Calculated properties

Within revTPSS, Ag2MgGeSe4 (#40) (remark: doubtful: it includes the strain energy of another functional's geometry) is found to have an energy per atom referenced to the I-42m atomic arrangement of 89.62 meV/atom. USbBi (#129) (ε_biax = +3.6% in the (001) plane) was studied in DFT-PBEsol, where its net magnetic moment μ equals 0.00 μ_B/atom. As measured, NbN (Fm-3m) at ambient pressure has a band gap of 0 eV (a metal, no gap). epsilon-NbN (P63/mmc) (at 1.5 GPa, started as P63/mmc) was studied in DFT (LDA), where its computed energy band gap equals 0.00 eV. Within rev-vdW-DF2, PdSiSe3 (#12) (+2% [100] uniaxial strain) is found to have a hole effective mass (harmonic mean over directions) of 1.363 m0, a total energy per atom referenced to zero strain of 0.631 meV/atom and an axial stress under uniaxial loading (tensile positive) of 0.445 GPa. AlCu5Co2 (#166) (+0.75% [0001] uniaxial strain) was studied in PBEsol+DMFT, where its largest paramagnetic-state d-shell local moment at long times equals 0.967 μ_B, its maximum equal-time d-shell moment equals 1.645 μ_B and its quasiparticle mass enhancement equals 2.570. Within DFT-r2SCAN, Fe4Se5 (#63) (remark: not the ground state; doubtful: it relaxed to a cell whose proportions differ from the given one's by over 8%) is found to have a ΔEf of -0.15 eV per atom. Within DFT-PBEsol, CaPtN (P42/mmc) (on the lattice of BaPtN) is found to have a C33 of 54.33 GPa, a C44 of 7.65 GPa and a Poisson's ratio (Hill) of 0.311. Within DFT-HSE06, CrP2Se6 (#146) (ε_biax = +1.5% in the (0001) plane) is found to have a net magnetic moment μ of 0.22 μ_B/atom. Ni4AgSn2Sb (I4/mmm) was studied in HISS (remark: doubtful: the k-mesh, or the interpolation on it, may be too coarse), where its D(E) averaged from about 0.2 eV below to about 0.2 eV above EF equals 0.384 states/eV per atom. Within DFT-PBEsol, Ni3IrTi4 (#166) is found to have a C33 of 266.8 GPa, a C44 of 20.83 GPa, a Poisson's ratio (Hill) of 0.411, an aggregate compressional wave velocity VP of 5.264 km/s, a polycrystalline shear wave velocity of 2.049 km/s and a Debye characteristic temperature from elastic data of 290.5 K. Within DFT-r2SCAN, Al2CS (#122) is found to have an average electron effective mass of 0.32 m0. RbDySe2 (#166) was studied in DFT-HSE06 (remark: doubtful: the run may have ended in a false, metastable or unconverged electronic or spin state), where its computed energy band gap equals 0.00 eV. Within PET-OMat-S (machine-learned potential), Cr3Re4 (I4/mmm) is found to have a bulk elastic modulus of 299 GPa. Within r2SCAN+D3(BJ), AlS (#164) is found to have an atomic volume of 21.8 Å^3/atom. Within PET-OMat-S (machine-learned potential), GaYSc5N7 (#160) is found to have an atomic volume of 11.7 Å^3/atom. MoIrCo2O8 (#12) was studied in PBE+U, where its atomic volume equals 12.7 Å^3/atom.